DFT results

When rhombohedral ordered In₀.₇₅Ga₀.₂₅Te₀.₅Se₀.₅ in R3m, #160 (under biaxial strain of +2.4% in the (0001) plane, other dimensions fixed) is calculated with HSE06+D3, the calculated energy gap is 0.42 eV.

When tetragonal Co₄LiGaGe₂ in P4/mmm, #123 is calculated with DFT-HSE06, the calculated energy gap is 0.00 eV.

We ran DFT-HSE06 on trigonal ScAl₆BN₈ in P3m1, #156 and found that its calculated energy gap is 4.00 eV.

We ran HISS on triclinic C₄H₅N₃O₅ in P1̄, #2 (at a pressure of 2 GPa) and found that its calculated energy gap is 3.86 eV.

We ran DFT-HSE06 on tetragonal HfFeAl₅ in P4/mmm, #123 (-3.6% biaxial strain parallel to (110)) and found that its calculated energy gap is 0.00 eV.

Experiment gives In0.75Ga0.25P (P63mc) a band gap of 1.6 eV (nanostructure, 10 K, photoluminescence assigned to band-to-band emission). When tetragonal ordered In₀.₇₅Ga₀.₂₅P in I4̄2m, #121 is calculated with DFT-r2SCAN, the calculated energy gap is 1.26 eV.

We ran HISS on tetragonal Fe₃Pd₄Si in I4/mmm, #139 (remark: not the ground state) and found that its calculated energy gap is 0.00 eV.

When rhombohedral Zr₆Zn₇ in R3̄m, #166 is calculated with DFT-HSE06, the calculated energy gap is 0.00 eV.

When triclinic ZnGa₂SeTe₃ in P1, #1 (P1-ordered, unlike-pair fraction 42%) is calculated with DFT-PBEsol, the calculated energy gap is 0.79 eV.

We ran DFT-HSE06 on tetragonal TmMn₂Ge₂ in I4/mmm, #139 and found that its calculated energy gap is 0.00 eV.

We ran PBEsol+D3(BJ) on hexagonal BaHOI in P6₃mc, #186 and found that its calculated energy gap is 3.75 eV.

When tetragonal Ta₅MoCo₄ in P4/mmm, #123 is calculated with DFT-PBEsol, the calculated energy gap is 0.00 eV.

We ran DFT-r2SCAN on tetragonal Ir₂CoPt in P4mm, #99 (parallel spin alignment) and found that its calculated energy gap is 0.00 eV.

When orthorhombic ordered HfSi₀.₅Ge₀.₅O₄ in Cmmm, #65 is calculated with evGW0@PBEsol, the calculated energy gap is 3.77 eV.

We ran DFT-PBEsol on monoclinic Ni₃Pd₃InSn in Pm, #6 (under biaxial strain of +2% in the (010) plane, other dimensions fixed) and found that its calculated energy gap is 0.00 eV.

When monoclinic ordered NaLiMg₀.₅Zn₀.₅Te₂ in Cm, #8 ([010] axis strained uniaxially by +1.2%) is calculated with PBE0, the calculated energy gap is 2.62 eV.

We ran DFT-PBEsol on tetragonal HfAg in P4/nmm, #129 and found that its calculated energy gap is 0.00 eV.

When monoclinic ordered In₀.₅Al₀.₂₅Ga₀.₂₅S in C2, #5 (C2-ordered, unlike-pair fraction 33%) is calculated with DFT-HSE06, the calculated energy gap is 1.16 eV.

When orthorhombic MoRu₂Co in Pmm2, #25 is calculated with SOGGA, the calculated energy gap is 0.00 eV.

When Ni2GaSnAl in P21/m is calculated with HISS, the calculated energy gap is 0.00 eV.

When Lu8O8H7F in R3m (at 5 GPa) is calculated with DFT-HSE06, the calculated energy gap is 4.34 eV.

We ran rVV10 on HfTe in P4/nmm (+3.6% biaxial strain in the (001) plane, other dimensions held) and found that its calculated energy gap is 0.00 eV.

When bromoform (CHBr₃) in P6₃, #173 (at a pressure of 4 GPa) is calculated with HSE06+D3, the calculated energy gap is 4.74 eV.

We ran v2-sregTM on tetragonal Ba₅In in P4/mmm, #123 and found that its calculated energy gap is 0.00 eV.